DFT results

Compound  Space group  Case  Theory  Remark  Result  observed
MgZnAsI  P3m1, trigonal  -  SevenNet-0 (machine-learned potential)  -  lowest optical phonon frequency at Γ (imaginary shown as negative) 29.81 cm⁻¹  -
Ti<sub>2</sub>PtCu  P4mm, tetragonal  -  MACE-MPA-0 (machine-learned potential)  -  lowest optical phonon frequency at Γ (imaginary shown as negative) 121.9 cm⁻¹  -
VZr3N4  Cmmm  -  PET-OMat-S (machine-learned potential)  -  lowest optical phonon frequency at Γ (imaginary shown as negative) -54.03 cm⁻¹  -
In<sub>2</sub>As<sub>2</sub>AlP<sub>5</sub>  R3m, rhombohedral  -  GFN1-xTB (tight binding)  -  lowest optical phonon frequency at Γ (imaginary shown as negative) 36.07 cm⁻¹  -
Si<sub>2</sub>GeSn  P-4m2, tetragonal  (110)-plane biaxial strain: +1%  DFT-PBEsol  -  lowest optical phonon frequency at Γ (imaginary shown as negative) 71.59 cm⁻¹  -
rock-salt ScN  -  (001)-plane biaxial strain: +1.5%  DFT-PBEsol  -  lowest optical phonon frequency at Γ (imaginary shown as negative) 255.0 cm⁻¹  -
TaCrP2  P3m1  -  MACE-MPA-0 (machine-learned potential)  -  lowest optical phonon frequency at Γ (imaginary shown as negative) -43.99 cm⁻¹  -
Ta<sub>4</sub>CrC<sub>5</sub>  R-3m, rhombohedral  -  SevenNet-l3i5 (machine-learned potential)  -  lowest optical phonon frequency at Γ (imaginary shown as negative) 50.88 cm⁻¹  -
InAuO  Cmme, orthorhombic  -  MACE-MPA-0 (machine-learned potential)  -  lowest optical phonon frequency at Γ (imaginary shown as negative) -49.22 cm⁻¹  -
MoS<sub>2</sub>  -  two-dimensional structure, -2.4% equibiaxial in-plane strain  non-SCC DFTB+LJ (tight binding)  -  lowest optical phonon frequency at Γ (imaginary shown as negative) 477.9 cm⁻¹  -
MoWS<sub>6</sub>  P4mm, tetragonal  -  PET-OMAD-S (machine-learned potential)  doubtful: it relaxed to a cell whose proportions differ from the given one's by over 8%  lowest optical phonon frequency at Γ (imaginary shown as negative) -92.09 cm⁻¹  -
MnRuCo2Sn2  P-3m1  -  PET-OMat-S (machine-learned potential)  -  lowest optical phonon frequency at Γ (imaginary shown as negative) 127.0 cm⁻¹  -
cubic SrWO<sub>3</sub>  -  -  PET-OMAD-S (machine-learned potential)  -  lowest optical phonon frequency at Γ (imaginary shown as negative) 78.54 cm⁻¹  -
SrCaO2  R-3m  at 2 GPa  CHGNet 0.3.0 (machine-learned potential)  -  lowest optical phonon frequency at Γ (imaginary shown as negative) 112.7 cm⁻¹  -
Cu2O  Pn-3m  -0.75% uniaxial strain along [001]  rigid-ion Morse (force field)  -  lowest optical phonon frequency at Γ (imaginary shown as negative) -35.13 cm⁻¹  -
rutile ZnF2  P42/mnm  -  DFT-r2SCAN  -  lowest optical phonon frequency at Γ (imaginary shown as negative) 57.88 cm⁻¹; average ε<sub>∞</sub> 2.417; n<sub>∞</sub> (orientational average) 1.555; signed birefringence (n<sub>ε</sub> − n<sub>ω</sub>) 0.032  refractive index = 1.497 (rutile, single crystal)
zinc-blende CuCl  F-43m  -0.75% biaxial strain in the (110) plane  CHGNet 0.3.0+D3(BJ) (machine-learned potential)  -  lowest optical phonon frequency at Γ (imaginary shown as negative) 190.1 cm⁻¹  -
L10 AuAg  P4/mmm  +3% uniaxial strain along [100]  DFT-PBE  -  lowest optical phonon frequency at Γ (imaginary shown as negative) 94.61 cm⁻¹  -
tetragonal SiS<sub>2</sub>  -  -  DFT-PBEsol  -  lowest optical phonon frequency at Γ (imaginary shown as negative) 114.4 cm⁻¹  -
β-MoGe<sub>2</sub>  I4/mmm, tetragonal  -  CHGNet 0.3.0 (machine-learned potential)  -  lowest optical phonon frequency at Γ (imaginary shown as negative) -56.89 cm⁻¹  -
Mg<sub>2</sub>PdIn  F-43m, cubic  -  MACE-MPA-0 (machine-learned potential)  -  lowest optical phonon frequency at Γ (imaginary shown as negative) 81.19 cm⁻¹  -
KNi<sub>2</sub>Se<sub>2</sub>  I4/mmm, tetragonal  -  DFT-r2SCAN  -  lowest optical phonon frequency at Γ (imaginary shown as negative) -27.51 cm⁻¹  -
TiIn  P4/mmm, tetragonal  -  PET-OMat-S (machine-learned potential)  -  lowest optical phonon frequency at Γ (imaginary shown as negative) 160.7 cm⁻¹  -
BiSbSe3  -  sheet  PET-MAD-S 1.6 (machine-learned potential)  -  lowest optical phonon frequency at Γ (imaginary shown as negative) 41.25 cm⁻¹  -
Al<sub>2</sub>SeS  Pmn2<sub>1</sub>, orthorhombic  -  SevenNet-0 (machine-learned potential)  -  lowest optical phonon frequency at Γ (imaginary shown as negative) 48.42 cm⁻¹  -
HfPtSi  F-43m  -  DFT-PBEsol  -  lowest optical phonon frequency at Γ (imaginary shown as negative) 184.6 cm⁻¹; average ε<sub>∞</sub> 15.28; n<sub>∞</sub> (orientational average) 3.909; signed birefringence (n<sub>ε</sub> − n<sub>ω</sub>) 0.000  -
KNaF<sub>2</sub>  R-3m, rhombohedral  -  PBE+D3(BJ)  -  lowest optical phonon frequency at Γ (imaginary shown as negative) 139.9 cm⁻¹  -
MgSiN<sub>2</sub>  R3m, rhombohedral  -  DFT-r2SCAN  -  lowest optical phonon frequency at Γ (imaginary shown as negative) 214.0 cm⁻¹  -
As<sub>2</sub>STe<sub>2</sub>  R3m, rhombohedral  -  PET-OMAD-S+D3(BJ) (machine-learned potential)  -  lowest optical phonon frequency at Γ (imaginary shown as negative) 54.84 cm⁻¹  -
CoPt2NiAl4  Amm2  -  PET-OMat-S (machine-learned potential)  -  lowest optical phonon frequency at Γ (imaginary shown as negative) 46.84 cm⁻¹  -
MgSiP2  Pna21  -  DFT-PBEsol  -  lowest optical phonon frequency at Γ (imaginary shown as negative) 85.54 cm⁻¹; average ε<sub>∞</sub> 8.830; n<sub>∞</sub> (orientational average) 2.971  MgSiP2 (I-42d): electronic permittivity = 7.622 (single crystal, along c, ellipsometry)
InTe  R3m  -  PET-OMat-S+D3(BJ) (machine-learned potential)  -  lowest optical phonon frequency at Γ (imaginary shown as negative) 35.56 cm⁻¹  -